Simulation summary

With WC, we obtain for Fe6CoPdNi2 intermetallic [No. 99] (remark: doubtful: it includes the strain energy of another functional's geometry) a formation energy from the elements of 0.03 eV per atom. With r²SCAN, we obtain for In2TeS [Fmmm] (+2% biaxial strain in the (100) plane, other dimensions held) a mean nearest-neighbor separation of 2.832 angstrom, a smallest first-neighbour distance of sulfur of 2.505 angstrom and a longest S–X distance (X = first-shell neighbor) of 2.505 angstrom. With DFT-LDA, we obtain for hafnium(IV) silicate [No. 119] a Hill shear modulus of 73.85 GPa, an E_VRH of 199.6 GPa, an elastic modulus C11 of 373.6 GPa, an elastic modulus C12 of 130.6 GPa and an elastic modulus C13 of 165.1 GPa. As measured, HfSiO4 (I41/amd) has a Young's modulus of 297 GPa (powder, nanoindentation). With PBE+D3(BJ), we obtain for AlAs2I2Nb [No. 10] a volume of 25.1 A^3/atom. Calculations on the tin germanide Sn5Ge3 [No. 215] with DFT-LDA yield a B0 of 52 GPa. With PBE+D3(BJ), we obtain for SSeZr [No. 160] an electronic DOS in a window of about ±0.2 eV centered on the Fermi energy of 0.178 states/eV per atom and an average vF of 1.875 10⁵ m/s. With r2SCAN0, we obtain for Lu3O12Sb5 [No. 217] a calculated lowest direct bandgap of 5.138 eV. Calculations on wurtzite BeSe [P63mc] with PBE+D2 yield an elastic modulus C33 of 191.2 GPa and an elastic modulus C44 of 47.41 GPa. Calculations on TlInS2-III [P63/mmc] (-1% biaxial strain in the (11-20) plane) with GGA-PBEsol yield a min. optical phonon freq. at Γ (imag. as negative) of 35.99 cm-1. With HSE, we obtain for a sheet of VSnS2Se2 (remark: doubtful) a largest local spin magnetic moment μ_spin of 1.361 μB. Calculations on molybdenum monophosphide [No. 194] with GGA-PBE yield an electronic DOS in a window of about ±0.2 eV centered on the Fermi energy of 1.025 states/eV per atom and a ΔE relative to the WC-type structure of 608.7 meV/atom. With BLYP, we obtain for the tungsten aluminum chromium nitride WAlCrN3 [No. 155] (remark: doubtful: the gap is so narrow that the bands may be inverted) a conduction-band effective mass of 1.59 m_0. Calculations on wurtzite boron nitride with rev-vdW-DF2 yield a density of 3.463 g/cm³, a mean nearest-neighbor separation of 1.565 angstrom, a length of lattice vector a of 2.551 angstrom, a c of 4.221 angstrom and a minimum distance from B to any other atom of 1.565 angstrom. In experiments on it, the density is 3.48 g/cm³ (wurtzite, 300 K) and a = 2.55 Å (wurtzite, 300 K). Calculations on indium monobismuthide [No. 225] with PBE+SOC yield a calculated energy gap of 0.00 eV. With GGA-PBEsol, we obtain for GeHfO3 [No. 221] a Voigt-Reuss-Hill Poisson ratio ν_VRH of 0.313, a longitudinal acoustic velocity (polycrystalline average) of 6.238 km/s, a polycrystalline transverse sound velocity of 3.256 km/s and an elastic-constant Debye temperature TD of 455.5 K. With PBE+D3(BJ), we obtain for AgNS2 [No. 44] an average vF of 4.162 10⁵ m/s. With PET-OMAD-S (machine-learned potential), we obtain for a freestanding sheet of HfSeTe (both in-plane lattice constants changed by +4.8%) an E(ε) − E(0) of 33.19 meV/atom and an avg. in-plane σ2D (tension > 0) of 2.487 N/m. Calculations on the lithium zinc tin sulfide Li2ZnSnS4 [No. 82] with MACE-MPA-0 (machine-learned potential) yield an elastic modulus C44 of 31.23 GPa, a Voigt-Reuss-Hill Poisson ratio ν_VRH of 0.275, a longitudinal acoustic velocity (polycrystalline average) of 4.549 km/s, a polycrystalline transverse sound velocity of 2.533 km/s and an elastic-constant Debye temperature TD of 300.5 K. With PBE+SOC, we obtain for indium trifluoride [No. 164] (under 12 GPa) a calculated lowest direct bandgap of 4.296 eV. Measurements on InF3 (R-3c) at ambient pressure find a band gap of 8.2 eV. Calculations on Al4SSeTe2 [No. 156] (under 8 GPa) with r2SCAN+D4 yield a calculated energy gap of 0.75 eV. Calculations on Hf3S4Se2 [No. 164] (P-3m1 chemical order, 33% hetero-pairs) with PET-MAD-S 1.6+D3(BJ) (machine-learned potential) yield a formation energy from the elements of -1.78 eV per atom. With GGA-PBEsol, we obtain for the bismuth ruthenium aluminum oxide Bi2RuAlO6 [No. 123] a volume of 11.4 A^3/atom. Calculations on the manganese zirconium molybdenum boride MnZr2MoB8 [No. 47] with WC yield a net spin moment of 0.26 μ_B/atom. Calculations on a sheet of In2SeS (+3% biaxial strain in its plane) with GGA-PBEsol yield a conduction-band effective mass of 0.19 m_0.